DFT results

ordered Al0.75In0.25N (I4/mmm, No. 139) was studied in HSE03, where its theoretical electronic band gap equals 3.33 eV.
cubic lead titanate (Pm-3m, No. 221) was studied in B3PW91, where its theoretical electronic band gap equals 2.96 eV.
Within r²SCAN, ordered CaZr0.5Ti0.5O3 (P4/mmm, No. 123) is found to have a theoretical electronic band gap of 2.08 eV.
ordered Ba0.5Sr0.5TiO3 (I4mm, No. 107) was studied in GGA-PBE, where its theoretical electronic band gap equals 1.86 eV. Measurements on Ba0.5Sr0.5TiO3 (alloy, Pm-3m) find a band gap of 3.46 eV (film, optical absorption edge).
Within PBE0@PBE, zinc pyroarsenate (Zn2As2O7) (C2/m, No. 12) is found to have a theoretical electronic band gap of 4.72 eV.
Within HSE06@PBE, ordered W0.5Mo0.5S0.5Se1.5 (Cm, No. 8) ([010]–[100] shear strain: +3.6%) (remark: doubtful: the k-points may have missed a band edge, or a crossing of bands) is found to have a theoretical electronic band gap of 1.22 eV.
Within r2SCANh, rutile (titanium dioxide) is found to have a theoretical electronic band gap of 3.02 eV. Experimentally, it has a band gap of 3.03 eV (rutile).
Within HSE06@PBE, Al2BiLaO6 (I-42m, No. 121) is found to have a theoretical electronic band gap of 3.85 eV.
NbInSr3O7 (I4mm, No. 107) was studied in GGA-PBE, where its theoretical electronic band gap equals 0.00 eV.
ordered Mg0.5Zn0.5Se0.25Te0.75 (Fmm2, No. 42) (uniaxially strained by -0.5% along [100]) was studied in HSE06@PBE, where its theoretical electronic band gap equals 2.29 eV.
Pb2AgCsBr6 (P4/mmm, No. 123) was studied in HSE06@PBE, where its theoretical electronic band gap equals 1.68 eV.
RuRh (C2) (+0.5% biaxial strain in the (010) plane) was studied in GGA-PBEsol, where its theoretical electronic band gap equals 0.00 eV.
Within RPBE+U, CoRh2O4 (Fd-3m) is found to have a theoretical electronic band gap of 0.98 eV.
ZnCaSeTe (R3m, No. 160) was studied in HSE06@PBE, where its theoretical electronic band gap equals 1.38 eV.
ordered Ge0.75Sn0.25Se0.875Te0.125 (Pm, No. 6) (biaxially strained by -1.5% in the (001) plane) was studied in r²SCAN (remark: doubtful: the gap is so narrow that the bands may be crossed or inverted), where its theoretical electronic band gap equals 0.14 eV.
ordered Si0.5Ge0.25Sn0.25 (P3m1, No. 156) (biaxially strained by +0.8% in the (11-20) plane) was studied in RPBE, where its theoretical electronic band gap equals 0.00 eV.
Within r²SCAN, WIr2Al (Fm-3m) is found to have a theoretical electronic band gap of 0.00 eV.
Within vdW-DF, AlScLa2O6 (P4/mmm, No. 123) (at a pressure of 1.5 GPa) is found to have a theoretical electronic band gap of 3.14 eV.
ScGa2AlO6 (Cm) was studied in HSE, where its theoretical electronic band gap equals 4.42 eV.
Within MS2, 2H graphite (carbon) (biaxially strained by +1% in the (0001) plane) is found to have a theoretical electronic band gap of 0.00 eV. In the lab, unstrained C (graphite, P63/mmc) shows a band gap of 0.0 eV (0 K).
Within PBEsol+SOC, InAlSb2 (R3m) (-3% uniaxial strain along [0001]) (remark: doubtful: the gap is so narrow that the bands may be crossed or inverted) is found to have a theoretical electronic band gap of 0.09 eV.
ordered In0.5Al0.5N (P3m1, No. 156) was studied in HSEsol, where its theoretical electronic band gap equals 2.05 eV. Experimentally, In0.5Al0.5N (alloy, wurtzite, P63mc) has an optical gap of 2.56 eV (film, sputtered on sapphire, degenerate n-type 10^20-10^21 cm-3, Burstein-Moss shifted).
Within r²SCAN, Nb3Ti2N5 (R-3m, No. 166) (biaxially strained by +1% in the (11-20) plane) is found to have a theoretical electronic band gap of 0.00 eV.
ordered Ge0.625Si0.375 (P3m1, No. 156) was studied in r²SCAN, where its theoretical electronic band gap equals 0.54 eV.